Simulation summary

| compound | space group | case | functional | remark | result | lab value |
|---|---|---|---|---|---|---|
| CuNa₂P | Cmcm, #63 | - | r2SCAN meta-GGA | - | mean atomic volume 19.4 A^3/atom | volume = 20.05 Å³/atom (diffraction) |
| SnNiMg | P4₂/mnm, #136 | - | r2SCAN meta-GGA | - | net magnetic moment μ 0.00 μB per atom | - |
| Pt₂Rh₂Co | P4/mmm, #123 | - | r2SCAN meta-GGA | the magnetic order is undecided | net magnetic moment μ 0.00 μB per atom | - |
| ZrNa₂Cs₂Te₄ | C222, #21 | - | r2SCAN+rVV10 | - | density 3.95 g cm⁻³; formation energy with respect to competing phases 32 meV per atom; energy of cohesion 3.39 eV atom⁻¹ | - |
| TlIO₃ | R3m, #160 | - | r2SCANh | - | enthalpy of formation -0.52 eV atom⁻¹ | formation enthalpy = -267.4 kJ/mol (298.15 K, evaluated thermochemical data) |
| CaO₄ | I4/mcm, #140 | - | r2SCAN meta-GGA | - | density 2.69 g cm⁻³; energy of cohesion 3.89 eV atom⁻¹ | - |
| Pd₂YO₄ | I4₁/a, #88 | - | r2SCAN meta-GGA | - | enthalpy of formation -1.81 eV atom⁻¹ | - |
| gamma-MnS | P6₃mc, #186 | - | r2SCAN+rVV10 | - | enthalpy of formation -1.10 eV atom⁻¹ | MnS (Fm-3m): formation enthalpy = -213.4 kJ/mol (298 K, Mills's evaluation of mainly calorimetric measurements) |
| FeMn₃Zr₂ | C2, #5 | - | r2SCAN meta-GGA | - | enthalpy of formation -0.10 eV atom⁻¹ | - |
| Cd₃Cu₂P₁₀ | R3m, #160 | - | r2SCAN meta-GGA | - | density 4.43 g cm⁻³; formation energy with respect to competing phases 1 meV per atom; energy of cohesion 3.18 eV atom⁻¹ | - |
| Mg2Ga | P-62c | - | DFT (PBE) | - | density 3.23 g cm⁻³; formation energy with respect to competing phases -5 meV per atom; energy of cohesion 2.01 eV atom⁻¹; N(E_F) 0.37 per eV per atom | density = 3.25 g/cm³ (single crystal, X-ray density) |
| NpSe₃ | P2₁/m, #11 | - | r2SCAN+rVV10 | the magnetic order is undecided | maximum atomic magnetic moment μ_max 3.07 Bohr magnetons; net magnetization 0.00 T; magnitude of the spin polarisation of the Fermi-level density of states 0.0 %; FM stabilisation energy against the most favourable competing order -1 meV per magnetic atom | - |
| TaO2F | P4/mmm | start: r²SCAN | GW (G0W0 from r2SCAN) | - | calculated bandgap energy 3.61 eV | TaO2F (perovskite-type with empty A site, Pm-3m): band gap = 4.1 eV (powder, diffuse reflectance) |
| ReAg₂O₄ | P3m1, #156 | - | r2SCAN meta-GGA | - | enthalpy of formation -1.12 eV atom⁻¹ | - |
| Be3O(BO3)Br | C2 | - | r2SCAN+rVV10 | - | density 2.40 g cm⁻³; formation energy with respect to competing phases 86 meV per atom; energy of cohesion 5.97 eV atom⁻¹ | - |
| CF₂ | Pnma, #62 | - | r2SCAN+rVV10 | - | net magnetic moment μ 0.00 μB per atom | - |